Simulation summary

DD-RSH-CAM run on trigonal ZnHgMg2Te4 (space group P3m1), neutral vacancy on the zinc sublattice (V_Zn), supercell size: 32 atoms finished: theoretical widest gap near the Fermi level = 0.997 eV, theoretical gap between filled and empty levels = 0.190 eV, net spin moment of the cell = 2 μB, largest spin moment on one atom = 0.427 μB
r2SCAN meta-GGA run on orthorhombic Au5Rb7O2 (space group Immm), neutral vacancy on the oxygen sublattice (V_O), supercell size: 28 atoms (remark: doubtful: a label or description may not fit the structure that was computed) finished: theoretical widest gap near the Fermi level = 0.302 eV, theoretical gap between filled and empty levels = 0.302 eV
HSE06 hybrid DFT run on monoclinic ZnCd2SSe2 (space group Pm) finished: theoretical widest gap near the Fermi level = 1.665 eV, theoretical gap between filled and empty levels = 1.665 eV
AM05 run on tetragonal SnMg2SiAs4 (space group I-4), calcium-for-magnesium substitution (Ca_Mg) (site 2 of 2), 1 out of 10 finished: theoretical widest gap near the Fermi level = 1.064 eV, theoretical gap between filled and empty levels = 1.064 eV
GGA-PBEsol run on monoclinic Ag3SbS2Se2 (space group C2) finished: theoretical widest gap near the Fermi level = 0.689 eV, theoretical gap between filled and empty levels = 0.029 eV
rev-vdW-DF2 run on sodalite-type C4A3, molybdenum-for-calcium substitution (Mo_Ca), 1 out of 8 finished: theoretical widest gap near the Fermi level = 2.448 eV, theoretical gap between filled and empty levels = 0.000 eV
HSE06 hybrid DFT run on triclinic AuRbI4O12 (space group P1) finished: theoretical widest gap near the Fermi level = 3.808 eV, theoretical gap between filled and empty levels = 3.808 eV; vs experiment: AuRbI4O12 (C2): band gap = 2.5 eV
HSE06 hybrid DFT run on cinnabar cadmium(II) telluride, tungsten-for-cadmium substitution (W_Cd), 1 out of 12 finished: theoretical widest gap near the Fermi level = 0.319 eV, theoretical gap between filled and empty levels = 0.319 eV, net spin moment of the cell = 2 μB, largest spin moment on one atom = 1.643 μB; vs experiment: undoped CdTe (F-43m): band gap = 1.44 eV
HSE06 hybrid DFT run on rhombohedral lanthanum gallium oxide, vanadium-for-lanthanum substitution, 1 out of 6 (remark: doubtful) finished: theoretical widest gap near the Fermi level = 3.239 eV; vs experiment: undoped LaGaO3 (orthorhombic perovskite, Pnma): band gap = 4.4 eV
HSE06 hybrid DFT run on RaSr3S4 (space group Cmmm), Y substituting for Sr (site 2 of 2), 16.7% Y finished: theoretical widest gap near the Fermi level = 2.876 eV, theoretical gap between filled and empty levels = 0.000 eV
N12 run on ZnAs2 (space group P21/c), Cd substituting for Zn (site 1 of 2), 1 in 16 finished: theoretical widest gap near the Fermi level = 0.237 eV, theoretical gap between filled and empty levels = 0.237 eV; vs experiment: undoped ZnAs2 (P21/c): band gap = 0.92 eV
HSE06 hybrid DFT run on tetragonal AlNaSe2 (space group I-42d), neutral vacancy on the selenium sublattice (V_Se), supercell size: 32 atoms finished: theoretical widest gap near the Fermi level = 3.254 eV, theoretical gap between filled and empty levels = 3.254 eV